According to a learned potential, harmonic, on a structure that the potential relaxed and DFT didn't, K2Tl8Se5 [No. 5] has a lowest Γ-point optical phonon frequency from a machine-learned potential (negative if imaginary) of 14 cm^-1, a highest zone-centre mode wavenumber from an ML force field neglecting LO/TO splitting of 155 cm^-1, a lowest phonon frequency at cell-doubling wavevectors from a machine-learning potential (negative if imaginary) of -13 cm^-1, a frequency of the most unstable phonon mode with a machine-learned interatomic potential (negative, or 0 if all modes are stable) of -13 cm^-1 and a highest phonon frequency from a machine-learned interatomic potential of 162 cm^-1. According to DFT (r2SCAN), K2Fe5S6 [No. 22] has a calculated lowest direct bandgap of 0.43 eV. At the DFT (PBE) level, ordered In0.5Al0.5S [No. 43] shows a volume per atom of 25.5 Å³/atom. According to DFT (r2SCAN), KSr2Nb3O10 [No. 38] has a volume per atom of 14.6 Å³/atom. In the lab, As2Te3 (C2/m) shows a volume of 28.47 Å³/atom (diffraction). According to rev-vdW-DF2, As2Te3 [Cc] has a volume per atom of 29.7 Å³/atom. At the a learned potential, on a structure that the potential relaxed and DFT didn't level, ordered Zr0.5Ti0.5C [No. 59] shows a MLIP-relaxed volume (no DFT relaxation) of 11.48 Å³/atom, a MLIP formation energy (MLIP-relaxed structure, no DFT relaxation) of -0.901 eV/atom and a ML-potential decomposition energy (negative if stable, structure relaxed by the potential and not by DFT) of 68 meV/atom. According to r2SCAN+U+rVV10, NbVF6 [No. 148] has an E_form of -3.16 eV/atom. At the PBEsol+DMFT at 600 K level, 4H-BaSrMn2O6 shows a proportion of states on the magnetic ions at the poorer edge of the DMFT band gap, defined as 0 if the gap is absent or set by a broad band of 63 % and an average long-lived magnetic moment of the Mn atoms from DMFT of 2.9 Bohr magnetons. According to r2SCAN+rVV10, RbI2Cl [No. 198] has an E_form of -1.10 eV/atom. At the DFT (r2SCAN) level, HgPt3S4 [No. 10] shows a volume per atom of 20.9 Å³/atom. According to hybrid DFT (HSE06), marcasite LiO2 [No. 58] has a calculated electronic band gap of 2.32 eV. At the r2SCAN+U level, Fe2GaCrO6 [Pc] shows a net magnetization of 0.00 μB/atom.